DFT results

TaFe2Si (space group Fm-3m) / r²SCAN / largest site-resolved magnetic moment 1.34 Bohr magnetons / magnetization 0.00 T / absolute DOS spin polarization at E_F 0.0 % / energy of the lowest non-ferromagnetic order relative to the ferromagnetic state -92.7 meV per magnetic atom
L12 Ir3U / r²SCAN (remark: the magnetic order is undecided) / largest site-resolved magnetic moment 0.79 Bohr magnetons / magnetization 0.09 T / absolute DOS spin polarization at E_F 45 % / energy of the lowest non-ferromagnetic order relative to the ferromagnetic state 2 meV per magnetic atom
ThGdCN (space group P4/mmm) / r²SCAN (remark: the magnetic order is undecided) / largest site-resolved magnetic moment 6.95 Bohr magnetons / magnetization 1.16 T / absolute DOS spin polarization at E_F 3 % / energy of the lowest non-ferromagnetic order relative to the ferromagnetic state 3 meV per magnetic atom
ScNi4Cu (space group P-6m2) / r²SCAN / largest site-resolved magnetic moment 0.38 Bohr magnetons / magnetization 0.19 T / absolute DOS spin polarization at E_F 55 % / energy of the lowest non-ferromagnetic order relative to the ferromagnetic state 7 meV per magnetic atom
CuTmEuS3 (space group Cmcm) / r²SCAN (remark: 4f moments left out; the magnetic order is undecided) / largest site-resolved magnetic moment 6.83 Bohr magnetons / magnetization 0.66 T / energy of the lowest non-ferromagnetic order relative to the ferromagnetic state 0.0 meV per magnetic atom
GaCoY2 (space group Fm-3m) / r²SCAN (remark: the magnetic order is undecided) / largest site-resolved magnetic moment 1.78 Bohr magnetons / magnetization 0.18 T / absolute DOS spin polarization at E_F 10 % / energy of the lowest non-ferromagnetic order relative to the ferromagnetic state 1.5 meV per magnetic atom
Co2NiGa3 (space group P21/m) / r²SCAN / largest site-resolved magnetic moment 0.99 Bohr magnetons / magnetization 0.30 T / absolute DOS spin polarization at E_F 21 % / energy of the lowest non-ferromagnetic order relative to the ferromagnetic state 24.4 meV per magnetic atom
RhCrSb (space group Pnma) / r²SCAN / largest site-resolved magnetic moment 3.69 Bohr magnetons / magnetization 0.00 T / absolute DOS spin polarization at E_F 0.0 % / energy of the lowest non-ferromagnetic order relative to the ferromagnetic state -44.5 meV per magnetic atom
layered CrLiO2 (space group R-3m) / r²SCAN+U / largest site-resolved magnetic moment 2.41 Bohr magnetons / magnetization 0.00 T / energy of the lowest non-ferromagnetic order relative to the ferromagnetic state -45 meV per magnetic atom [observed: ordered moment 2.68 μB (for Cr, neutron diffraction)]
B2 MnV / r²SCAN / largest site-resolved magnetic moment 2.62 Bohr magnetons / magnetization 0.09 T / absolute DOS spin polarization at E_F 6 %
CsFe2P2 (space group I4/mmm) / GGA-PBE / largest site-resolved magnetic moment 0.33 Bohr magnetons / magnetization 0.00 T / absolute DOS spin polarization at E_F 0.0 % / energy of the lowest non-ferromagnetic order relative to the ferromagnetic state -1 meV per magnetic atom
GdBrCl2 (space group Cm) / r²SCAN+rVV10 / largest site-resolved magnetic moment 6.95 Bohr magnetons / magnetization 0.00 T / energy of the lowest non-ferromagnetic order relative to the ferromagnetic state -2 meV per magnetic atom
Cd3Ti2 (space group P-3m1) / r²SCAN+rVV10 / largest site-resolved magnetic moment 0.52 Bohr magnetons / magnetization 0.00 T / absolute DOS spin polarization at E_F 0.0 % / energy of the lowest non-ferromagnetic order relative to the ferromagnetic state -8 meV per magnetic atom
Pt3Pd4Ni2V (space group P2/m) / r²SCAN / largest site-resolved magnetic moment 0.99 Bohr magnetons / magnetization 0.25 T / absolute DOS spin polarization at E_F 32 % / energy of the lowest non-ferromagnetic order relative to the ferromagnetic state 5 meV per magnetic atom
NbAsSeS (space group R-3m) / r²SCAN (remark: the magnetic order is undecided) / largest site-resolved magnetic moment 0.46 Bohr magnetons / magnetization 0.10 T / absolute DOS spin polarization at E_F 68 % / energy of the lowest non-ferromagnetic order relative to the ferromagnetic state 0.0 meV per magnetic atom
Ti6CCl12 (space group R-3) / r²SCAN+rVV10 / largest site-resolved magnetic moment 0.26 Bohr magnetons / magnetization 0.00 T / energy of the lowest non-ferromagnetic order relative to the ferromagnetic state -5 meV per magnetic atom